Computed values

r2SCAN+SOC predicts that HfZrMoIr (space group F-43m) has a volume of 17.7 Å3/atom.
r2SCAN predicts that ordered AgSn₀.₅Si₁.₅As₃ (space group P1) has a volume of 23.5 Å3/atom.
SevenNet-l3i5+D3(BJ) (machine-learned potential) predicts that KAgF₆ (space group R-3m) has a volume of 15.0 Å3/atom.
PBEsol gives TaB (space group Cmcm) a volume of 11.1 Å3/atom. As measured, it has a volume of 11.21 Å³/atom (diffraction).
PET-OMat-S (machine-learned potential) gives TiCo₃Al₂ (space group P4/mmm) a volume of 12.2 Å3/atom.
PET-MAD-S 1.6 (machine-learned potential) predicts that Au₇Cd₂Ag (space group Cm) has a volume of 18.1 Å3/atom.
MACE-MPA-0 (machine-learned potential) gives chalcopyrite silver gallium ditelluride a volume of 31.8 Å3/atom. In experiments on it, the volume is 29.51 Å³/atom (diffraction).
PBEsol gives MnNi₂Zn (space group I4/mmm) a volume of 11.4 Å3/atom.
LDA predicts that TiCu₂Ni₃ (space group Imm2) has a volume of 11.3 Å3/atom.
PET-OMAD-S (machine-learned potential) predicts that copper(II) sulphide (space group F-43m) has a volume of 16.8 Å3/atom. Experimentally, CuS (P63/mmc) has a volume of 17.01 Å³/atom (diffraction).
MACE-MPA-0 (machine-learned potential) predicts that Sb₅Se₈ (space group F-43m) has a volume of 33.0 Å3/atom.
PET-OMat-S (machine-learned potential) predicts that In₅Sb₃S₃ (space group Pmm2) has a volume of 34.6 Å3/atom.
PET-OMat-S (machine-learned potential) predicts that Nb₂Cu (space group P4/nmm) has a volume of 16.4 Å3/atom.
MACE-MPA-0 (machine-learned potential) predicts that Sr2AlPbBi4 (space group Pmma) has a volume of 31.6 Å3/atom.
rSCAN gives Sr3CaO4 (space group Pm-3m) a volume of 16.4 Å3/atom.
MACE-MPA-0 (machine-learned potential) predicts that TiTaFeCo (space group F-43m) has a volume of 13.8 Å3/atom.
r2SCAN predicts that TiMo₂Al₂ (space group P4/mbm) has a volume of 15.5 Å3/atom.
PBEsol gives Fe₃NiB₄ (space group Imm2) a volume of 7.8 Å3/atom.
MACE-MPA-0 (machine-learned potential) gives YAgAl₄Ge₂ (space group R-3m) a volume of 20.3 Å3/atom.
rVV10 predicts that Be₂H₃BO₅ (space group P1) has a volume of 8.3 Å3/atom.
Stillinger-Weber (force field) predicts that Cd₂HgTe₃ (space group Cmc2₁) has a volume of 33.9 Å3/atom.
PBEsol gives A-type samarium sesquioxide a volume of 14.0 Å3/atom. In experiments on Sm2O3 (C2/m), the volume is 14.97 Å³/atom (diffraction).
PET-OMat-S (machine-learned potential) predicts that Ti₅Ru₄Ga (space group P4/mmm) has a volume of 14.8 Å3/atom.
PET-OMat-S (machine-learned potential) gives Mo3Pb (space group Pm-3n) a volume of 17.3 Å3/atom.